DFT results

RuRh3Pt4 (C2/m, monoclinic) by DFT-r2SCAN → average volume per atom 14.5 Å³ per atom
C10H14Cl2N10O (P2/c, monoclinic) by r2SCAN+rVV10 → average volume per atom 9.8 Å³ per atom; vs experiment: volume 10.00 Å³/atom (90 K, diffraction)
SrHTe (R3m, rhombohedral) by r2SCAN+rVV10 → average volume per atom 25.4 Å³ per atom
Ni3Pd12Cu (P4/mmm, tetragonal) by DFT-r2SCAN → average volume per atom 14.1 Å³ per atom
CaAgGa4 (Cmcm) by DFT-r2SCAN → average volume per atom 19.4 Å³ per atom
Mg4Ir7Ge6 (Im-3m, cubic) by DFT-r2SCAN → average volume per atom 15.6 Å³ per atom
titanium (Cmcm, orthorhombic) by DFT-r2SCAN → average volume per atom 17.2 Å³ per atom; vs experiment: Ti (P63/mmc): volume 17.66 Å³/atom (diffraction)
Rb2ThTeO6 (Fm-3m) by DFT-r2SCAN → average volume per atom 15.4 Å³ per atom